Simulation summary

PBE gives La2Ti3AuSi4 (P-4m2) a density of states within about 0.2 eV of the Fermi level of 0.866 states/eV per atom.

revTPSS predicts that Mg3Pd3As4 (P-43m) (remark: doubtful) has a density of states within about 0.2 eV of the Fermi level of 0.534 states/eV per atom.

GFN1-xTB (tight binding) predicts that R8 germanium (R-3) ((11-20) plane strained biaxially by -2.25%) has a density of states within about 0.2 eV of the Fermi level of 0.096 states/eV per atom, an energy relative to the unstrained cell of 8.110 meV/atom and a mean in-plane stress, positive in tension of -2.611 GPa.

LAK predicts that ZrWC2 (P-6m2) (+2.4% uniaxial strain along [1-100]) has a density of states within about 0.2 eV of the Fermi level of 0.549 states/eV per atom and a mean Fermi velocity of 3.103 10⁵ m/s.

TPSS predicts that rock-salt AgF (Fm-3m) (+2.4% uniaxial strain along [001], other dimensions held) (remark: doubtful) has a density of states within about 0.2 eV of the Fermi level of 0.175 states/eV per atom.

LDA gives WReTe4 (P-6m2) a density of states within about 0.2 eV of the Fermi level of 0.597 states/eV per atom.

rSCAN gives WC-type VN (P-6m2) (+2% uniaxial strain along [1-100]) a density of states within about 0.2 eV of the Fermi level of 0.111 states/eV per atom.

BLYP gives MoCo2 (Fd-3m) a density of states within about 0.2 eV of the Fermi level of 1.668 states/eV per atom, a spin polarisation near the Fermi level of -18.88 % and a largest spin moment on one atom of 0.559 μB.

PW91 gives TaZrCu (I4mm) a density of states within about 0.2 eV of the Fermi level of 0.931 states/eV per atom.

PBE+D3(BJ) gives HfZrSe3Te3 (Pm) a density of states within about 0.2 eV of the Fermi level of 0.226 states/eV per atom.

LAK gives HfTiNb2N4 (P2/m) (+0.5% uniaxial strain along [001]) a density of states within about 0.2 eV of the Fermi level of 0.393 states/eV per atom, an energy relative to the unstrained cell of 0.271 meV/atom and a uniaxial stress, positive in tension of 1.748 GPa.

GFN1-xTB (tight binding) gives Ge7C (P-43m) ((001) plane strained biaxially by -1.5%) a density of states within about 0.2 eV of the Fermi level of 0.097 states/eV per atom, an energy relative to the unstrained cell of 3.913 meV/atom and a mean in-plane stress, positive in tension of -1.981 GPa.

r2SCAN+rVV10 gives L21 Co2FeAl a density of states within about 0.2 eV of the Fermi level of 0.234 states/eV per atom, a mean Fermi velocity of 7.040 10⁵ m/s, a spin polarisation near the Fermi level of 55.98 % and a largest spin moment on one atom of 2.893 μB. When CoFe0.5Al0.5 (Pm-3m) is measured, the ordered moment is 2.68 μB (film, 10 nm, for Fe, 300 K, XMCD sum rules).

PBEsol gives CuO (P42/mmc) (+1.2% uniaxial strain along [001]) a density of states within about 0.2 eV of the Fermi level of 0.559 states/eV per atom and a mean Fermi velocity of 2.973 10⁵ m/s.

revPBE gives TiMoN2 (P63/mmc) a density of states within about 0.2 eV of the Fermi level of 0.594 states/eV per atom.

rev-vdW-DF2 gives Ge2Ga2Te5 (P-3m1) a density of states within about 0.2 eV of the Fermi level of 0.389 states/eV per atom.